Calculated properties

Calculations on rock-salt GaN (Fm-3m, #225) with CHGNet 0.3.0+D3(BJ) (machine-learned potential) yield a volume of 9.6 Å³/atom. In experiments on GaN (P63mc), the volume is 11.52 Å³/atom (diffraction).
Calculations on ordered InSb0.25As0.75 (P-43m, #215) with PET-OMat-S (machine-learned potential) yield a volume of 31.3 Å³/atom.
With PBEsol, we obtain for Bi3Ni4AsP4 (P1, #1) a volume of 16.9 Å³/atom.
Calculations on Hf4CN3 (Pm-3m) with PBE yield a volume of 11.9 Å³/atom.
Calculations on GeSiSO3 (P1) with MACE-MPA-0 (machine-learned potential) yield a volume of 17.5 Å³/atom.
Calculations on NaLaZn3CdP4 (Pm) with PBEsol yield a volume of 19.8 Å³/atom.
Calculations on ordered In0.5Ga0.5AlO3 (Cm, #8) with PW91 yield a volume of 11.2 Å³/atom.
Calculations on ordered Mg0.5Zn0.5Al2O4 (F-43m, #216) with rigid-ion Morse (force field) yield a volume of 9.4 Å³/atom.